[DFT-r2SCAN] orthorhombic MoWTa4Eu2S12 (space group Amm2): average volume per atom = 21.0 Å3/atom
[r2SCAN+rVV10] orthorhombic BiCaK (space group Pnma): average volume per atom = 37.2 Å3/atom
[r2SCAN+U] monoclinic Ti2Li3O5 (space group C2/m): net magnetic moment μ = 0.00 μB per atom
[DFT-r2SCAN] tetragonal TaCoO4 (space group P-421m), temperature: 300: lattice thermal conductivity κL in the c direction at 300 K from the phonon BTE with the r2SCAN functional = 17.05 W/(m K)
[DFT-r2SCAN] epsilon-bismuth oxide (space group Pccn), (110) face: γ_surf = 0.20 J/m²
[PBEsol against the same mixture relaxed again] orthorhombic Os2IrTe6 (space group Pnma), compare: mixture: PBEsol energy relative to the mixture of competing phases = 17 meV per atom
[DFT-r2SCAN] W3RuP4 (space group Pm): average volume per atom = 14.3 Å3/atom
[Boltzmann equation in r2SCAN+rVV10, with Li's mass set to 1] rhombohedral TaLiSe2 (space group R3m), temperature: 300, mass of: Li, mass: 1.0: κl,avg (300 K, BTE, r2SCAN, mass of one element modified) = 13.19 W/(m K), lattice thermal conductivity along the most conductive direction at 300 K (BTE, r2SCAN, atomic mass of one element changed) = 17.46 W/(m K), r2SCAN BTE phonon thermal conductivity κph in the direction of poorest heat conduction at 300 K, with one element assigned a different mass = 4.64 W/(m K), lattice thermal conductivity anisotropy κ_max/κ_min at 300 K with one element's mass changed (BTE, r2SCAN) = 3.76, mean phonon thermal conductivity of the isotopically pure crystal at 300 K from the Boltzmann transport equation in r2SCAN, with the mass of one element altered = 13.89 W/(m K), mean relative phonon linewidth at 300 K (BTE, r2SCAN, one element's mass changed) = 1.89 %
[r2SCAN+rVV10] HgCdTe2 (space group P-4m2), (001) surface: IP = 5.47 eV
[DFT-HSE06] rhombohedral IrFe3LaSb12 (space group R-3), temperature: 300: component of the lattice thermal conductivity tensor along c at 300 K (DFT-HSE06, BTE) = 1.88 W/(m K)
[DFT-HSE06] hexagonal Pa2CuAgN4 (space group P-6m2): computed energy band gap = 2.82 eV
[perturbation theory (r2SCAN)] monoclinic ordered Sn0.5Ge0.5S (space group P21/c), temperature: 600, bands: hse06, carriers: electrons, doping: 19: high-frequency dielectric constant used as input to AMSET = 11.7
[DFT-r2SCAN] SrIrO3 (space group Cmcm), (010) surface: WF = 1.66 eV [observed: SrIrO3 (orthorhombic perovskite, Pnma): work function 5.3 eV (film, XPS secondary electron cut-off)]
[DFT-r2SCAN] MgHf4TiCo5Sb5Te (space group P3m1): average volume per atom = 18.9 Å3/atom
[DFT-r2SCAN] rhombohedral Sn4Ag3 (space group R-3m): formation energy = 0.11 eV per atom
[r2SCAN+rVV10] cubic PdNa2H6 (space group Fm-3m): rigidity modulus = 18 GPa, elastic modulus = 44 GPa